Calculated properties

DFT-r2SCAN run on Zn4B6O12S (space group #217) finished: average linear thermal expansion coefficient at room temperature = 3.2 ppm/K, mean αL (300–1000 K) = 5.3 ppm/K, fully quasi-harmonic thermal expansion coefficient at room temperature = 3.3 ppm/K, average Gruneisen parameter at room temperature = 0.74, thermal pressure coefficient at room temperature = 1.8 MPa/K, volumetric expansion from zero-point vibrations relative to the static lattice = 0.96 % of volume
DFT-r2SCAN run on Hf3AlN (space group #63) finished: average linear thermal expansion coefficient at room temperature = 6.8 ppm/K, mean αL (300–1000 K) = 7.6 ppm/K, fully quasi-harmonic thermal expansion coefficient at room temperature = 7.1 ppm/K, average Gruneisen parameter at room temperature = 1.48, thermal pressure coefficient at room temperature = 3.3 MPa/K, volumetric expansion from zero-point vibrations relative to the static lattice = 0.40 % of volume
DFT-r2SCAN run on rutile SnO2 finished: average linear thermal expansion coefficient at room temperature = 3.5 ppm/K, mean αL (300–1000 K) = 4.8 ppm/K, fully quasi-harmonic thermal expansion coefficient at room temperature = 3.5 ppm/K, average Gruneisen parameter at room temperature = 0.81, thermal pressure coefficient at room temperature = 2.1 MPa/K, volumetric expansion from zero-point vibrations relative to the static lattice = 0.60 % of volume; vs experimental value: linear thermal expansion coefficient = 4.2 10⁻⁶/K (ceramic, 298 to 773 K), Grüneisen parameter = 0.892 (rutile, 298 K, thermodynamic, from measured expansion, bulk modulus and heat capacity)
DFT-r2SCAN run on LaRhGe2 (space group Cmcm) finished: average linear thermal expansion coefficient at room temperature = 10.0 ppm/K, mean αL (300–1000 K) = 10.4 ppm/K, fully quasi-harmonic thermal expansion coefficient at room temperature = 10.6 ppm/K, average Gruneisen parameter at room temperature = 1.62, thermal pressure coefficient at room temperature = 3.1 MPa/K, volumetric expansion from zero-point vibrations relative to the static lattice = 0.33 % of volume
DFT-r2SCAN run on LaFeSi (space group #129) finished: average linear thermal expansion coefficient at room temperature = 10.8 ppm/K, mean αL (300–1000 K) = 11.5 ppm/K, fully quasi-harmonic thermal expansion coefficient at room temperature = 11.4 ppm/K, electronic contribution to the thermal expansion coefficient = 0.1 ppm/K, average Gruneisen parameter at room temperature = 1.02, thermal pressure coefficient at room temperature = 1.9 MPa/K
r²SCAN+rVV10 run on Hf3Te2 (space group #139) finished: average linear thermal expansion coefficient at room temperature = 10.1 ppm/K, mean αL (300–1000 K) = 10.4 ppm/K, fully quasi-harmonic thermal expansion coefficient at room temperature = 10.9 ppm/K, average Gruneisen parameter at room temperature = 0.79, thermal pressure coefficient at room temperature = 1.3 MPa/K, volumetric expansion from zero-point vibrations relative to the static lattice = 0.25 % of volume
DFT-r2SCAN run on Zr2Al4C5 (space group #166) finished: average linear thermal expansion coefficient at room temperature = 6.0 ppm/K, mean αL (300–1000 K) = 7.5 ppm/K, fully quasi-harmonic thermal expansion coefficient at room temperature = 6.1 ppm/K, average Gruneisen parameter at room temperature = 1.40, thermal pressure coefficient at room temperature = 3.4 MPa/K, volumetric expansion from zero-point vibrations relative to the static lattice = 0.75 % of volume
DFT-r2SCAN run on TaW3 (space group #71) finished: average linear thermal expansion coefficient at room temperature = 4.5 ppm/K, mean αL (300–1000 K) = 4.7 ppm/K, fully quasi-harmonic thermal expansion coefficient at room temperature = 4.6 ppm/K, average Gruneisen parameter at room temperature = 1.59, thermal pressure coefficient at room temperature = 3.9 MPa/K, volumetric expansion from zero-point vibrations relative to the static lattice = 0.17 % of volume
DFT-r2SCAN run on Ru2B3 (space group P63/mmc) finished: average linear thermal expansion coefficient at room temperature = 4.9 ppm/K, mean αL (300–1000 K) = 6.5 ppm/K, fully quasi-harmonic thermal expansion coefficient at room temperature = 5.0 ppm/K, average Gruneisen parameter at room temperature = 1.47, thermal pressure coefficient at room temperature = 4.4 MPa/K, volumetric expansion from zero-point vibrations relative to the static lattice = 0.72 % of volume
r²SCAN+U run on LaVO3 (space group #14) finished: average linear thermal expansion coefficient at room temperature = 9.3 ppm/K, average Gruneisen parameter at room temperature = 1.75, thermal pressure coefficient at room temperature = 4.8 MPa/K, volumetric expansion from zero-point vibrations relative to the static lattice = 0.69 % of volume, average atomic volume at room temperature = 12.29 A^3/atom, ρ(300 K) = 6.43 g/cm^3; vs experimental value: volume = 12.08 Å³/atom (diffraction)
DFT-r2SCAN run on L12 TiPt3 (space group #221) finished: average linear thermal expansion coefficient at room temperature = 9.3 ppm/K, mean αL (300–1000 K) = 9.6 ppm/K, fully quasi-harmonic thermal expansion coefficient at room temperature = 10.0 ppm/K, average Gruneisen parameter at room temperature = 2.69, thermal pressure coefficient at room temperature = 7.1 MPa/K, volumetric expansion from zero-point vibrations relative to the static lattice = 0.29 % of volume
r²SCAN+U run on ilmenite-type NiMnO3 (space group #148) finished: average linear thermal expansion coefficient at room temperature = 7.0 ppm/K, mean αL (300–1000 K) = 8.8 ppm/K, fully quasi-harmonic thermal expansion coefficient at room temperature = 7.2 ppm/K, average Gruneisen parameter at room temperature = 1.33, thermal pressure coefficient at room temperature = 4.2 MPa/K, volumetric expansion from zero-point vibrations relative to the static lattice = 0.85 % of volume
DFT-r2SCAN run on V2Co21B6 (space group #225) finished: average linear thermal expansion coefficient at room temperature = 9.3 ppm/K, mean αL (300–1000 K) = 10.5 ppm/K, fully quasi-harmonic thermal expansion coefficient at room temperature = 9.7 ppm/K, average Gruneisen parameter at room temperature = 1.74, thermal pressure coefficient at room temperature = 6.5 MPa/K, volumetric expansion from zero-point vibrations relative to the static lattice = 0.68 % of volume
DFT-r2SCAN run on Sc3Co2Si3 (space group #63) finished: average linear thermal expansion coefficient at room temperature = 8.7 ppm/K, mean αL (300–1000 K) = 9.4 ppm/K, fully quasi-harmonic thermal expansion coefficient at room temperature = 9.0 ppm/K, electronic contribution to the thermal expansion coefficient = -0.1 ppm/K, average Gruneisen parameter at room temperature = 1.35, thermal pressure coefficient at room temperature = 3.2 MPa/K
r²SCAN+U run on Ti4O5 (space group #87) finished: average linear thermal expansion coefficient at room temperature = 7.0 ppm/K, mean αL (300–1000 K) = 8.7 ppm/K, fully quasi-harmonic thermal expansion coefficient at room temperature = 7.2 ppm/K, average Gruneisen parameter at room temperature = 1.20, thermal pressure coefficient at room temperature = 3.6 MPa/K, volumetric expansion from zero-point vibrations relative to the static lattice = 0.82 % of volume
DFT-r2SCAN run on Sc2IrO6 (space group #136) finished: average linear thermal expansion coefficient at room temperature = 4.3 ppm/K, mean αL (300–1000 K) = 5.7 ppm/K, fully quasi-harmonic thermal expansion coefficient at room temperature = 4.4 ppm/K, average Gruneisen parameter at room temperature = 0.92, thermal pressure coefficient at room temperature = 2.5 MPa/K, volumetric expansion from zero-point vibrations relative to the static lattice = 0.64 % of volume
DFT-r2SCAN run on Ca2Rh5B4 (space group #69) finished: average linear thermal expansion coefficient at room temperature = 8.3 ppm/K, mean αL (300–1000 K) = 9.4 ppm/K, fully quasi-harmonic thermal expansion coefficient at room temperature = 8.6 ppm/K, electronic contribution to the thermal expansion coefficient = 0.1 ppm/K, average Gruneisen parameter at room temperature = 1.61, thermal pressure coefficient at room temperature = 4.1 MPa/K
DFT-r2SCAN run on Ga2(SeO4)3 (space group R-3) finished: average linear thermal expansion coefficient at room temperature = 7.3 ppm/K, mean αL (300–1000 K) = 9.0 ppm/K, fully quasi-harmonic thermal expansion coefficient at room temperature = 7.5 ppm/K, average Gruneisen parameter at room temperature = 0.58, thermal pressure coefficient at room temperature = 1.2 MPa/K, volumetric expansion from zero-point vibrations relative to the static lattice = 0.87 % of volume
DFT-r2SCAN run on AlB2-type TaB2 (space group P6/mmm) finished: average linear thermal expansion coefficient at room temperature = 7.1 ppm/K, mean αL (300–1000 K) = 8.8 ppm/K, fully quasi-harmonic thermal expansion coefficient at room temperature = 7.5 ppm/K, electronic contribution to the thermal expansion coefficient = 0.1 ppm/K, average Gruneisen parameter at room temperature = 2.14, thermal pressure coefficient at room temperature = 6.5 MPa/K; vs experimental value: linear thermal expansion coefficient = 8.46 10⁻⁶/K (hexagonal)
DFT-r2SCAN run on CrGe (space group #198) finished: average linear thermal expansion coefficient at room temperature = 23.0 ppm/K, fully quasi-harmonic thermal expansion coefficient at room temperature = 25.0 ppm/K, electronic contribution to the thermal expansion coefficient = -0.1 ppm/K, average Gruneisen parameter at room temperature = 1.83, thermal pressure coefficient at room temperature = 4.9 MPa/K, volumetric expansion from zero-point vibrations relative to the static lattice = 0.86 % of volume
r²SCAN+rVV10 run on HgCdTe2 (space group P-4m2) finished: average linear thermal expansion coefficient at room temperature = 3.9 ppm/K, mean αL (300–1000 K) = 4.2 ppm/K, fully quasi-harmonic thermal expansion coefficient at room temperature = 4.1 ppm/K, average Gruneisen parameter at room temperature = 0.43, thermal pressure coefficient at room temperature = 0.50 MPa/K, volumetric expansion from zero-point vibrations relative to the static lattice = 0.26 % of volume
DFT-r2SCAN run on MgZnS2 (space group P-4m2) finished: average linear thermal expansion coefficient at room temperature = 6.3 ppm/K, mean αL (300–1000 K) = 7.3 ppm/K, fully quasi-harmonic thermal expansion coefficient at room temperature = 6.5 ppm/K, average Gruneisen parameter at room temperature = 0.73, thermal pressure coefficient at room temperature = 1.3 MPa/K, volumetric expansion from zero-point vibrations relative to the static lattice = 0.57 % of volume
r²SCAN+U run on Co3V2O8 (space group #36) finished: average linear thermal expansion coefficient at room temperature = 7.7 ppm/K, mean αL (300–1000 K) = 9.0 ppm/K, fully quasi-harmonic thermal expansion coefficient at room temperature = 7.9 ppm/K, average Gruneisen parameter at room temperature = 1.06, thermal pressure coefficient at room temperature = 3.0 MPa/K, volumetric expansion from zero-point vibrations relative to the static lattice = 0.71 % of volume; vs experimental value: Co3V2O8 (Cmce): linear thermal expansion coefficient = 7.5 10⁻⁶/K (295 K)
DFT-r2SCAN run on SrAl2O4 (space group P21) finished: average linear thermal expansion coefficient at room temperature = 7.6 ppm/K, mean αL (300–1000 K) = 9.1 ppm/K, fully quasi-harmonic thermal expansion coefficient at room temperature = 7.8 ppm/K, average Gruneisen parameter at room temperature = 0.92, thermal pressure coefficient at room temperature = 1.9 MPa/K, volumetric expansion from zero-point vibrations relative to the static lattice = 0.74 % of volume
DFT-r2SCAN run on orthorhombic LaLuO3 finished: average linear thermal expansion coefficient at room temperature = 7.4 ppm/K, mean αL (300–1000 K) = 8.4 ppm/K, fully quasi-harmonic thermal expansion coefficient at room temperature = 7.7 ppm/K, average Gruneisen parameter at room temperature = 1.42, thermal pressure coefficient at room temperature = 3.4 MPa/K, volumetric expansion from zero-point vibrations relative to the static lattice = 0.52 % of volume; vs experimental value: linear thermal expansion coefficient = 4.1 10⁻⁶/K (perovskite, 298 to 1273 K, average over range)
DFT-r2SCAN run on MgB9N (space group #166) finished: average linear thermal expansion coefficient at room temperature = 4.3 ppm/K, mean αL (300–1000 K) = 6.9 ppm/K, fully quasi-harmonic thermal expansion coefficient at room temperature = 4.4 ppm/K, average Gruneisen parameter at room temperature = 1.11, thermal pressure coefficient at room temperature = 2.7 MPa/K, volumetric expansion from zero-point vibrations relative to the static lattice = 1.24 % of volume
DFT-r2SCAN run on V3S4 (space group P63/m) finished: average linear thermal expansion coefficient at room temperature = 12.0 ppm/K, mean αL (300–1000 K) = 13.3 ppm/K, fully quasi-harmonic thermal expansion coefficient at room temperature = 12.5 ppm/K, electronic contribution to the thermal expansion coefficient = 0.1 ppm/K, average Gruneisen parameter at room temperature = 1.01, thermal pressure coefficient at room temperature = 2.0 MPa/K
DFT-r2SCAN run on Gd3GaO6 (space group #36) finished: average linear thermal expansion coefficient at room temperature = 8.2 ppm/K, mean αL (300–1000 K) = 9.3 ppm/K, fully quasi-harmonic thermal expansion coefficient at room temperature = 8.5 ppm/K, average Gruneisen parameter at room temperature = 1.45, thermal pressure coefficient at room temperature = 3.5 MPa/K, volumetric expansion from zero-point vibrations relative to the static lattice = 0.61 % of volume; vs experimental value: linear thermal expansion coefficient = 9.76 10⁻⁶/K (polycrystal, 298 to 1273 K, high-temperature X-ray diffraction)
DFT-r2SCAN run on rutile-type RhO2 finished: average linear thermal expansion coefficient at room temperature = 3.9 ppm/K, mean αL (300–1000 K) = 5.3 ppm/K, fully quasi-harmonic thermal expansion coefficient at room temperature = 4.0 ppm/K, electronic contribution to the thermal expansion coefficient = -0.2 ppm/K, average Gruneisen parameter at room temperature = 1.01, thermal pressure coefficient at room temperature = 2.9 MPa/K
r²SCAN+U run on rutile MoO2 (space group #136) finished: average linear thermal expansion coefficient at room temperature = 4.1 ppm/K, mean αL (300–1000 K) = 5.3 ppm/K, fully quasi-harmonic thermal expansion coefficient at room temperature = 4.1 ppm/K, average Gruneisen parameter at room temperature = 1.05, thermal pressure coefficient at room temperature = 2.9 MPa/K, volumetric expansion from zero-point vibrations relative to the static lattice = 0.59 % of volume
DFT-r2SCAN run on luzonite-type In0.25Ga0.75P finished: average linear thermal expansion coefficient at room temperature = 5.4 ppm/K, mean αL (300–1000 K) = 6.2 ppm/K, fully quasi-harmonic thermal expansion coefficient at room temperature = 5.5 ppm/K, average Gruneisen parameter at room temperature = 0.77, thermal pressure coefficient at room temperature = 1.3 MPa/K, volumetric expansion from zero-point vibrations relative to the static lattice = 0.45 % of volume
r²SCAN+rVV10 run on ordered GaSb0.25As0.75 (space group #215) finished: average linear thermal expansion coefficient at room temperature = 6.5 ppm/K, mean αL (300–1000 K) = 6.9 ppm/K, fully quasi-harmonic thermal expansion coefficient at room temperature = 6.6 ppm/K, average Gruneisen parameter at room temperature = 0.81, thermal pressure coefficient at room temperature = 1.3 MPa/K, volumetric expansion from zero-point vibrations relative to the static lattice = 0.36 % of volume